Calculated properties

compound & symmetry & system & functional & remark & result & measured \\
\hline
NiMo$_{2}$ & P$\bar{3}$m1 & - & DFT (PBEsol) & without LO-TO splitting & maximum zone-center phonon frequency (no LO-TO splitting) 236 cm-1 & - \\
Si$_{6}$C$_{5}$Ge & Pmm2 & - & DFT (PBE) & - & DOS within ~0.4 eV of E$_{F}$ 0.076 states/eV per atom & - \\
Ge$_{5}$C & P2/m & - & DFT (PBEsol) & - & average of the 4 shortest interatomic distances from the C site 2.113 Å & - \\
PbSi & I$\bar{4}$m2 & - & PET-MAD-S 1.6 (machine-learned potential) & - & atomic volume 24.5 Å3/atom & - \\
Cs$_{4}$ZnCl$_{6}$ & Im$\bar{3}$m & uniaxial strain ∥ [001]: +3% & HSE06@PBE & - & calculated band gap E$_{g}$ 5.20 eV & - \\
ordered Mg$_{0.5}$Zn$_{0.5}$O & Pmn2$_{1}$ & biaxial ε$_{∥}$ = +1.6%, (001) plane & DFT (PBE) & - & softest optical mode frequency at q = 0 (negative if unstable) 115.1 cm-1; average high-frequency dielectric constant 3.754; mean long-wavelength refractive index 1.937 & - \\
NbMoRu$_{2}$ & P4/mmm & - & DFT (PBEsol) & - & DOS within ~0.2 eV of E$_{F}$ 1.091 states/eV per atom & - \\
InB$_{3}$N$_{2}$As$_{2}$ & Pmm2 & - & rev-vdW-DF2 & - & atomic volume 14.5 Å3/atom & - \\
HfSnS$_{3}$Se & Cm & biaxial ε$_{∥}$ = -1%, (001) plane & rev-vdW-DF2 & - & strain energy 1.484 meV per atom; direction-averaged in-plane stress σ$_{ip}$ (positive for tension) -1.000 GPa & - \\
NbWSe4 & P-6m2 & - & rVV10 & - & DOS within ~0.2 eV of E$_{F}$ 0.489 states/eV per atom & - \\
Hf2TiSnS8 & - & sheet, +0.8% biaxial strain in its plane & DFT (PBEsol) & - & valence band maximum below the vacuum level 6.34 eV & - \\
ordered Si$_{0.5}$Ge$_{0.5}$ & I$\bar{4}$m2 & - & PET-MAD-S 1.6 (machine-learned potential) & - & E$_{f}$ 0.44 eV/atom & - \\
LiPd7 & Fm-3m & - & DFT (PBEsol) & - & atomic volume 14.2 Å3/atom & - \\
AgPd$_{6}$AuSn$_{4}$ & C2/m & biaxial ε$_{∥}$ = -2%, (001) plane & DFT (PBEsol) & - & atomic volume 16.8 Å3/atom & - \\
Hf5S9Se & P3m1 & - & MACE-MPA-0+D3(BJ) (machine-learned potential) & - & polycrystalline shear modulus in the Voigt-Reuss-Hill approximation 24.87 GPa; modulus of elasticity (Hill average) 62.53 GPa; elastic constant C$_{11}$ 149.4 GPa; elastic constant C$_{12}$ 30.41 GPa; elastic constant C$_{13}$ 10.55 GPa; elastic constant C$_{33}$ 47.90 GPa & - \\
KBiO$_{2}$ & R$\bar{3}$m & - & DFT (PBE) & - & direction-averaged hole mass m$_{h}$ (harmonic mean) 2.198 m0 & - \\
Nb$_{2}$Ge & P$\bar{3}$m1 & - & DFT (PBEsol) & - & bulk elastic modulus 160 GPa & - \\
GaSbN$_{2}$ & P3m1 & at a pressure of 0.5 GPa & DFT (PBE) & without LO-TO splitting & maximum zone-center phonon frequency (no LO-TO splitting) 633 cm-1 & - \\
KF (potassium fluoride) & Fm$\bar{3}$m & at a pressure of 12 GPa & PET-MAD-S 1.6 (machine-learned potential) & - & atomic volume 15.3 Å3/atom & KF (Fm-3m) at ambient pressure: volume 19.11 Å³/atom (diffraction) \\
wurtzite cadmium(II) selenide & - & at a pressure of 4 GPa & DFT (PBEsol) & - & calculated direct band gap 0.703 eV & CdSe (P63mc) at ambient pressure: band gap 1.74 eV (300 K) \\
alpha-CsPbI3 & Pm-3m & - & DFT (PBEsol) & doubtful & energy relative to the Pnma phase 52.70 meV per atom & - \\
TlBiTeSe & P4/mmm & - & DFT (PBE) & - & density 8.168 g/cm3; mean distance to the closest neighbouring atom 3.150 Å; cell length a 4.455 Å; c-axis lattice parameter 6.351 Å; average of the 6 shortest interatomic distances from the Te site 3.159 Å & - \\
scheelite-type silver pertechnetate & - & at a pressure of 3 GPa & HSE06 hybrid DFT & - & calculated direct band gap 2.672 eV & - \\
KFeCr$_{2}$O$_{8}$ & C2/m & biaxial ε$_{∥}$ = +2%, (001) plane & DFT (PBE) & - & atomic volume 16.5 Å3/atom & - \\
CdZn$_{5}$O$_{6}$ & P3m1 & biaxial ε$_{∥}$ = -1%, (0001) plane & DFT (PBE) & - & atomic volume 13.0 Å3/atom & - \\
Bi$_{3}$SbTe$_{6}$ & - & two-dimensional crystal & DFT-LDA & - & calculated direct band gap 1.104 eV & - \\
ordered In$_{0.25}$Ga$_{0.25}$Al$_{0.5}$P & P$\bar{4}$m2 & - & r2SCAN meta-GGA & - & elastic constant C$_{33}$ 124.3 GPa; elastic constant C$_{44}$ 60.87 GPa; Poisson's ratio from the Hill-averaged bulk and shear moduli 0.261; empirically estimated Vickers hardness 7.211 GPa; longitudinal wave speed c$_{L}$ in a polycrystal 6.517 km s⁻¹; shear sound speed (polycrystalline) 3.705 km s⁻¹ & - \\
Re$_{2}$O$_{4}$Cl$_{5}$ & P1 & - & r2SCAN meta-GGA & - & magnetic moment 0.09 Bohr magnetons per atom & - \\
Nb$_{4}$CN$_{2}$ & I4/mmm & - & DFT (PBEsol) & doubtful & E$_{f}$ -1.02 eV/atom & - \\
SrCd$_{2}$Ag & P4/mmm & using the SrIn$_{2}$Ag cell parameters & DFT (PBEsol) & - & softest optical mode frequency at q = 0 (negative if unstable) 72.93 cm-1 & - \\
Zr$_{3}$GeO$_{8}$ & Pmmm & +3% axial strain along [010] at fixed cross-section & rigid-ion Morse (force field) & - & strain energy 15.99 meV per atom; uniaxial stress (tension positive) 13.49 GPa & - \\
CsRbSn2Cl6 & P4/mmm & - & PET-OMAD-S+D3(BJ) (machine-learned potential) & - & elastic constant C$_{44}$ 4.55 GPa & - \\